- Cd3Cl4F2H12I6O3(001) slab (Cm): HSE06, as a correction to r²SCAN ionization energy (HSE06) 6.94 eV, EA (HSE06) 3.62 eV
- CSi(10-10) slab (P63mc), against: water: HSE06, as a correction to r²SCAN+rVV10 ionization energy (HSE06) 6.19 eV, EA (HSE06) 2.90 eV [lab value: CSi (4H, P63mc): electron affinity 3.2 eV; CSi (cubic, F-43m): ionisation energy 7 eV (photoemission threshold)]
- Cs4CuLi3S2Se2(001) slab (P-4m2): HSE06, as a correction to r²SCAN+rVV10 ionization energy (HSE06) 1.98 eV, hybrid-functional (HSE06) electron affinity at the most stable facet -0.78 eV
- F3O4SSb(110) slab (P213): HSE06, as a correction to r²SCAN+rVV10 ionization energy (HSE06) 10.95 eV, hybrid-functional (HSE06) electron affinity at the most stable facet 5.54 eV
- Bi5N4O20Sb(001) slab (P2), atoms: as cut: HSE06, as a correction to r²SCAN+rVV10 ionization energy (HSE06) 8.65 eV, EA (HSE06) 5.42 eV
- CdLi2Se4Si(010) slab (Pmn21), against: water: HSE06, as a correction to r²SCAN+rVV10 ionization energy (HSE06) 6.27 eV, EA (HSE06) 3.24 eV
- cubic TeZn(110) slab: HSE06, as a correction to r²SCAN+rVV10 ionization energy (HSE06) 5.63 eV, EA (HSE06) 3.31 eV [lab value: ionisation energy 5.76 eV ((110) face); TeZn (F-43m): electron affinity 3.5 eV (300 K)]
- As2Cs8NbS6Ta(1-10) slab (P1): HSE06, as a correction to r²SCAN+rVV10 ionization energy (HSE06) 3.06 eV, hybrid-functional (HSE06) electron affinity at the most stable facet 0.47 eV
- gamma-In2Se3(11-20) slab: HSE06, as a correction to r²SCAN+rVV10 (remark: a learned potential puts a cut that couldn't be used 0.11 J/m² lower) ionization energy (HSE06) 6.31 eV, EA (HSE06) 4.34 eV [lab value: In2Se3 (α): electron affinity 3.6 eV (nanostructure, 57 nm thick nanosheet)]
- MoNiO4(112) slab (Cmcm): HSE06, as a correction to r²SCAN+U+rVV10 ionization energy (HSE06) 8.93 eV, hybrid-functional (HSE06) electron affinity at the most stable facet 4.32 eV
- CuIn2Al2F15 (R-3c), (10-110) surface: HSE06, as a correction to r²SCAN+rVV10 ionization energy (HSE06) 12.07 eV, hybrid-functional (HSE06) electron affinity at the most stable facet 7.98 eV
- Ga2HgSe2(0001) slab (R-3m): HSE06, as a correction to r²SCAN+rVV10 ionization energy (HSE06) 5.63 eV, EA (HSE06) 3.93 eV